Computed values

Crystal  Symmetry  System  Method  Remark  Result  experiment
Sn2AuPdCu2  I4mm, No. 107  superlattice, 1/1 stacking  r2SCAN meta-GGA  -  average DOS within approximately ±0.4 eV of the Fermi level 0.308 states/eV per atom  -
CdAuSc2  P4/mmm, No. 123  -  r2SCAN meta-GGA  -  average DOS within approximately ±0.4 eV of the Fermi level 0.766 states/eV per atom  -
cubic Laves phase Co2Ti  -  -  DFT-LDA  -  average DOS within approximately ±0.4 eV of the Fermi level 1.345 states/eV per atom  -
Ag2PdCdY4  P4/nmm, No. 129  superlattice, 2/2 stacking  optB88-vdW  -  average DOS within approximately ±0.4 eV of the Fermi level 0.771 states/eV per atom  -
MoNbB4  P6/mmm, No. 191  superlattice, 2/2 stacking  rVV10  -  average DOS within approximately ±0.4 eV of the Fermi level 0.432 states/eV per atom  -
ZnNi4Ta  F-43m, No. 216  -  mBEEF  -  average DOS within approximately ±0.4 eV of the Fermi level 0.740 states/eV per atom  -
Ni2YSb  P63/mmc, No. 194  -  AM05  -  average DOS within approximately ±0.4 eV of the Fermi level 0.653 states/eV per atom  -
Sc4Cu2ZnAl  R-3m  -  DFT (PBEsol)  -  average DOS within approximately ±0.4 eV of the Fermi level 0.883 states/eV per atom  -
CuRu2Hf  P4/mmm, No. 123  -  r2SCAN meta-GGA  -  average DOS within approximately ±0.4 eV of the Fermi level 0.991 states/eV per atom  -
1T-niobium disulfide  -  -  MN15-L  -  average DOS within approximately ±0.4 eV of the Fermi level 0.517 states/eV per atom  -
GaNbTaC  Pm, No. 6  superlattice, 1/1 stacking  vdW-DF3-opt1  -  average DOS within approximately ±0.4 eV of the Fermi level 0.344 states/eV per atom  -
BiHfSb  Pma2, No. 28  superlattice, 2/2 stacking  r2SCAN meta-GGA  doubtful  average DOS within approximately ±0.4 eV of the Fermi level 0.334 states/eV per atom  -
vanadium ditelluride  P-3m1, No. 164  -  DFT-LDA  -  average DOS within approximately ±0.4 eV of the Fermi level 1.009 states/eV per atom; DOS spin polarization near EF 36.11 %; largest local magnetic moment (spin contribution) 0.971 μB  -
CoTi  Pm-3m, No. 221  -  DFT-LDA  -  average DOS within approximately ±0.4 eV of the Fermi level 1.290 states/eV per atom; largest local magnetic moment (spin contribution) 0.000 μB  -
Cr3Ge  P63/mmc, No. 194  -  MGGAC  -  average DOS within approximately ±0.4 eV of the Fermi level 0.829 states/eV per atom  -
PtCuSc3  P2/m, No. 10  superlattice, 1/1 stacking  DFT (PBEsol)  -  average DOS within approximately ±0.4 eV of the Fermi level 0.901 states/eV per atom; G_VRH 38.04 GPa; Young's modulus (Voigt–Reuss–Hill average) 100.6 GPa; Voigt-Reuss-Hill Poisson ratio ν_VRH 0.323; speed of sound (longitudinal, polycrystalline) 4.664 km/s; vt (polycrystal) 2.385 km/s  -
YSi3  Cmcm  -  DFT (PBEsol)  -  average DOS within approximately ±0.4 eV of the Fermi level 0.337 states/eV per atom  -
SnSi4C  Cm, No. 8  -  DFT-LDA  -  average DOS within approximately ±0.4 eV of the Fermi level 0.161 states/eV per atom  -
Sb3Te2  R-3m, No. 166  -  WC  -  average DOS within approximately ±0.4 eV of the Fermi level 0.528 states/eV per atom  -
PbPdS  Pca21, No. 29  -  DFT (PBEsol)  -  average DOS within approximately ±0.4 eV of the Fermi level 0.287 states/eV per atom  -
ZnMgSi  P42/mmc, No. 131  superlattice, 1/1 stacking  HSE06 hybrid DFT  -  average DOS within approximately ±0.4 eV of the Fermi level 0.130 states/eV per atom  -
Ru3Co3Mo4Nb2  Pmm2, No. 25  superlattice, 2/2 stacking  DFT (PBEsol)  -  average DOS within approximately ±0.4 eV of the Fermi level 1.080 states/eV per atom; DOS spin polarization near EF -3.17 %  -
CrB-type YGe  -  -  WC  -  average DOS within approximately ±0.4 eV of the Fermi level 0.523 states/eV per atom  -
Pd2Zr2Hf2AgMg  P4mm, No. 99  superlattice, 3/3 stacking  MS-PBEl  -  average DOS within approximately ±0.4 eV of the Fermi level 0.540 states/eV per atom  -
Nb2SeS  Pmm2, No. 25  superlattice, 2/2 stacking  DFT (PBEsol)  -  average DOS within approximately ±0.4 eV of the Fermi level 0.635 states/eV per atom  -
YScTi4Co2  P-1  2 + 2 superlattice  r2SCAN meta-GGA  -  average DOS within approximately ±0.4 eV of the Fermi level 1.190 states/eV per atom  -
CoMnGe  P63/mmc, No. 194  -  HSEsol  -  average DOS within approximately ±0.4 eV of the Fermi level 0.241 states/eV per atom; DOS spin polarization near EF -2.51 %; largest local magnetic moment (spin contribution) 3.754 μB  ordered moment = 2.4 μB (hexagonal Ni2In-type, for Mn, NMR)
Ir2CaSrO6  C2/m, No. 12  superlattice, 2/2 stacking  HSE06 hybrid DFT  -  average DOS within approximately ±0.4 eV of the Fermi level 0.109 states/eV per atom; DOS spin polarization near EF -93.91 %; largest local magnetic moment (spin contribution) 0.567 μB  -
VCoSe3  P21/m, No. 11  -  optPBE-vdW  -  average DOS within approximately ±0.4 eV of the Fermi level 0.719 states/eV per atom  -
ZrTiMn2Co2  Imm2  1 + 1 superlattice  BLYP  -  average DOS within approximately ±0.4 eV of the Fermi level 1.203 states/eV per atom; DOS spin polarization near EF -5.03 %; largest local magnetic moment (spin contribution) 0.752 μB  -
η-Sn4Au  Ccce, No. 68  -  HSE06 hybrid DFT  -  average DOS within approximately ±0.4 eV of the Fermi level 0.353 states/eV per atom  -
PdTeSe  P3m1, No. 156  superlattice, 3/3 stacking  DFT-LDA  -  average DOS within approximately ±0.4 eV of the Fermi level 0.468 states/eV per atom  -